Within PBEsol, Ru1 Ti1 [No. 74] is found to have a cell volume per atom of 14.3 Å3/atom. When Ru1 Ti1 (Pm-3m) is measured, the volume is 14.42 Å³/atom (diffraction).
Hf3 Sn1 [No. 63] was studied in PET-MAD-S 1.6 (machine-learned potential), where its cell volume per atom equals 21.5 Å3/atom.
Al2 In1 Pt1 Si2 Sr3 [No. 38] was studied in PET-OMAD-S (machine-learned potential), where its cell volume per atom equals 22.5 Å3/atom.
Ga2 Hf3 Ni4 Sb2 Zr1 [No. 5] (-2.4% uniaxial strain along [001]) was studied in PBEsol, where its cell volume per atom equals 17.2 Å3/atom.
Within PBEsol, Mn7 Ni1 [No. 139] (remark: not the ground state; doubtful) is found to have a cell volume per atom of 10.3 Å3/atom.
Within PET-OMat-S (machine-learned potential), Ag1 Cu8 [No. 162] (+0.5% uniaxial strain along [1-100]) is found to have a cell volume per atom of 12.5 Å3/atom.
Al1 B3 Sb4 [No. 38] was studied in r²SCAN, where its cell volume per atom equals 21.0 Å3/atom.
Within r²SCAN, Al3 Co2 Ti3 [No. 123] is found to have a cell volume per atom of 14.0 Å3/atom.
HfTa2W8 [C2/m] was studied in PBEsol, where its cell volume per atom equals 16.3 Å3/atom.
PtAs2 [Pa-3] was studied in SevenNet-0 (machine-learned potential), where its cell volume per atom equals 18.5 Å3/atom. Experiment gives PtAs2 (Pa-3) a volume of 17.71 Å³/atom (diffraction).
Within revTPSS, Ag1 Cu5 P1 [No. 123] is found to have a cell volume per atom of 12.9 Å3/atom.
Al1 Cu5 Ni6 [No. 71] (+1% uniaxial strain along [010]) was studied in r²SCAN, where its cell volume per atom equals 11.0 Å3/atom.
Y3IrCuNiAl3 [P-6] was studied in PBEsol, where its cell volume per atom equals 18.5 Å3/atom.
Bi3 S2 Sb1 Te4 [No. 160] (-2.4% biaxial strain in the (0001) plane) was studied in rev-vdW-DF2, where its cell volume per atom equals 30.4 Å3/atom.
Within r²SCAN, Nb6MoRu [I4/mmm] is found to have a cell volume per atom of 17.0 Å3/atom.
Within r²SCAN, Ag1 Ca2 Cu3 Ni6 [No. 44] is found to have a cell volume per atom of 14.4 Å3/atom.